| formula | space group | system | observed | theory | remark | result |
|---|---|---|---|---|---|---|
| tetragonal NbHf$_{4}$C$_{5}$ | I4/mmm | - | - | PET-OMat-S (machine-learned potential) | without LO-TO splitting | highest phonon wavenumber at q = 0 (without LO–TO splitting) 626 cm-1 |
| monoclinic ordered MgGe$_{0.5}$Si$_{0.5}$N$_{2}$ | Pc | substitutional aluminum on the silicon site (Al$_{\mathrm{Si}}$), site fraction 1/4 | - | DFT-PBEsol | - | lattice parameter a 5.092 Å; length of lattice vector b 5.443 Å; length of lattice vector c 8.300 Å; mean distance between the dopant and its 4 nearest neighbours 1.868 Å; volume change per atom 1.457 % |
| hexagonal Zr$_{3}$Mg$_{2}$O$_{8}$ | P6$_{3}$mc | - | - | DFT (r2SCAN) | - | computed max. energy gap near E$_{F}$ 4.598 eV; computed occupied-unoccupied gap 4.598 eV |
| rhombohedral GeS | R3m | - | GeS (Pnma): volume 20.54 Å³/atom (diffraction) | DFT-PBEsol | - | volume 19 Å³/atom |
| Pd2SiGe | Pmc21 | - | - | WC | - | volume 15 Å³/atom |
| In3Al2As2Sb3 | Imm2 | (100) surface, 8.9 Å film | - | DFT (r2SCAN) | - | electron affinity χ 3.9 eV |
| Ca2BrCl3 | Pm | - | - | DFT-PBEsol | - | K$_{0}$ 22 GPa |
| monoclinic ordered In$_{0.5}$Al$_{0.5}$P$_{0.75}$As$_{0.25}$ | Pm | neutral phosphorus antisite on the arsenic site (P$_{\mathrm{As}}$), supercell size: 32 atoms | - | HSE06@PBE | doubtful: the k-points may have missed a band edge, or a crossing of bands | computed max. energy gap near E$_{F}$ 1.900 eV; computed occupied-unoccupied gap 1.900 eV |
| AlB2-type TaB2 | P6/mmm | (11-20) surface, 7.7 Å film | - | DFT-PBEsol | - | near-Fermi-level density of states (DOS, window half-width ≈ 0.2 eV) 0.238 states/eV per atom |
| trigonal ZrHf$_{2}$S$_{5}$Te | P3m1 | neutral interstitial hydrogen atom (H$_{\mathrm{i}}$), supercell size: 36 atoms | - | DFT (LDA) | - | near-Fermi-level density of states (DOS, window half-width ≈ 0.4 eV) 0.174 states/eV per atom |
| YTaO4 | P2/c | (010) surface, 16.1 Å film | - | PBE0@PBE | - | IP 9.2 eV |
| SnGeSi4 | Imm2 | - | - | PET-OMat-S (machine-learned potential) | - | K$_{0}$ 70 GPa |
| parkerite-type Bi$_{2}$Pd$_{3}$Se$_{2}$ | - | - | - | PET-OMAD-S (machine-learned potential) | - | formation energy -0.4 eV per atom |
| (001) monoclinic MnO4W surface | P2/c | 10.0 Å film | - | DFT-PBE | - | electron affinity χ 4.3 eV |
| monoclinic ordered In$_{0.2}$Al$_{0.8}$P$_{0.6}$As$_{0.4}$ | Cm | (010) surface, 6.0 Å thick film | - | PBE+D3(BJ) | doubtful: it includes the strain energy of another functional's geometry | surface energy per unit area 1.0 J/m² |
| tetragonal IrLaGe$_{3}$ | I4mm | - | - | DFT-PBE | - | near-Fermi-level density of states (DOS, window half-width ≈ 0.2 eV) 0.314 states/eV per atom |
| YScInN3 | P3m1 | neutral Sc-on-In antisite, 24-atom cell | - | DFT-PBE | - | average outward relaxation of the first-neighbor shell around the defect -0.050 Å; largest displacement of a host atom 0.060 Å |
| monoclinic ordered CdS$_{0.4}$Se$_{0.2}$Te$_{0.4}$ | Cm | neutral vacant sulfur site (Va$_{\mathrm{S}}$) (site 2 of 2), supercell size: 30 atoms | - | DFT (r2SCAN) | - | average outward relaxation of the first-neighbor shell around the defect -0.162 Å; largest displacement of a host atom 0.842 Å |
| rhombohedral AlYO$_{3}$ | R32 | neutral interstitial hydrogen atom (H$_{\mathrm{i}}$), 40-atom simulation cell, with respect to the elemental phases | - | DFT-PBEsol | - | defect formation enthalpy ΔH$_{f}$ 2.0 eV |
| hexagonal MoHfN$_{2}$ | P$\bar{6}$m2 | neutral vacant nitrogen site (Va$_{\mathrm{N}}$) (next to 3 Hf and 2 Mo), 32-atom simulation cell, with respect to the elemental phases | - | DFT-PBEsol | - | defect formation enthalpy ΔH$_{f}$ 2.0 eV |
| orthorhombic Al$_{5}$GaAs$_{6}$ | Pmm2 | substitutional tin on the arsenic site (Sn$_{\mathrm{As}}$) (site 2 of 4), site fraction 1/12 | - | MS2 | doubtful: it includes the strain energy of another functional's geometry | ΔE$_{sub}$ 2.2 eV |
| monoclinic TiY$_{7}$N$_{8}$ | Cm | large pair separation | - | DFT (r2SCAN) | - | shortest Ti···Ti pair distance d$_{min}$ 4.879 Å |
| YSc3InN5 | Cm | - | - | DFT (LDA) | - | electron band mass 0.37 m_0 |
| ThRu3B2 | P6/mmm | - | a = 5.526 Å (hexagonal CeCo3B2 type) | DFT (r2SCAN) | - | lattice parameter a 5.517 Å; length of lattice vector c 3.074 Å; mass per unit volume 11.41 g/cm^3; average nearest-neighbor distance 2.357 Å; Th–neighbour distance averaged over the 20 closest atoms 3.157 Å |
| hexagonal Sc2OSSe | P63mc, no. 186 | - | - | DFT (LDA) | doubtful: it includes the strain energy of another functional's geometry | formation energy -2.5 eV per atom |
| trigonal GaB$_{2}$As$_{3}$ | P3m1 | substitutional carbon on the boron site (C$_{\mathrm{B}}$) (site 1 of 2), site fraction 1/8 | - | DFT (LDA) | doubtful | total magnetization of the cell 0.265 Bohr magnetons; largest local spin magnetic moment μ$_{spin}$ 0.046 Bohr magnetons |
| tetragonal PbCa$_{2}$SrO | P4/mmm | - | - | PBE+D3(BJ) | - | K$_{0}$ 52 GPa |
| triclinic Ga$_{2}$In$_{3}$AlAs$_{6}$ | P1 | - | - | PBEsol+D3(BJ) | doubtful: it includes the strain energy of another functional's geometry | formation energy -0.2 eV per atom |
| monoclinic ordered In$_{0.375}$Ga$_{0.25}$Al$_{0.375}$N | Pm | substitutional carbon on the nitrogen site (C$_{\mathrm{N}}$) (site 5 of 8), 12.5% C-doped | - | DFT-PBEsol | doubtful | total magnetization of the cell 0.132 Bohr magnetons; largest local spin magnetic moment μ$_{spin}$ 0.056 Bohr magnetons |
| LiSbSe$_{2}$ | - | substitutional sulfur on the selenium site (S$_{\mathrm{Se}}$) (6-fold site) in a sheet, site fraction 1/16 | - | DFT-PBEsol | doubtful | ΔE$_{sub}$ -0.2 eV |
| orthorhombic VTiSrBaO$_{6}$ | Pmmm | - | - | revTPSS | doubtful: it includes the strain energy of another functional's geometry | formation energy -3.0 eV per atom |
| tetragonal WSi$_{2}$ | I4/mmm | (001) surface, 11.7 Å thick film | WSi2 (I4/mmm): work function 4.7 eV (300 K) | DFT (r2SCAN) | - | WF 4.6 eV |